DFT results

DFT-PBE predicts that Fe6PtGe (P4/mmm, #123) (-2.4% uniaxial strain along [001], other dimensions held) has a magnetization M of 1.8 Bohr magnetons per atom. DFT (LDA) gives AgGaSeTe (R3m, #160) an electronic DOS in a window of about ±0.2 eV centered on the Fermi energy of 0.668 states/eV per atom and a mean Fermi speed of 4.704 10⁵ m/s. PET-OMat-S (machine-learned potential) predicts that WReO6 (P4/mmm, #123) (started as P4/mmm) has a cell volume per atom of 14 A^3/atom. PET-MAD-S 1.6 (machine-learned potential) predicts that Ti3HfCAs3 (R3m, #160) has a C44 of 106.9 GPa. GW (G0W0@PBE) predicts that HfZrO4 (P-4m2) (-1.6% biaxial strain in the (110) plane) has a calculated minimum direct band gap of 5.880 eV. DFT-PBE gives beta-sodium disulfide (P63/mmc, #194) (-0.5% uniaxial strain along [0001]) (remark: without LO-TO splitting) a highest Γ-point phonon frequency of 434 cm⁻¹. In experiments on unstrained NaS (P63/mmc), the highest zone-centre phonon is 450 cm⁻¹ (powder, Raman). PET-MAD-S 1.6 (machine-learned potential) predicts that lanthanum zirconate pyrochlore (+4.5% uniaxial strain along [001], other dimensions held) has an energy difference ΔE with respect to the unstrained lattice of 22.58 meV/atom and a uniaxial stress σ (positive in tension) of 10.87 GPa. revPBE gives TiW (Pm-3m, #221) (remark: doubtful: it includes the strain energy of another functional's geometry) a total energy with respect to the P4/mmm structure of -38.35 meV/atom.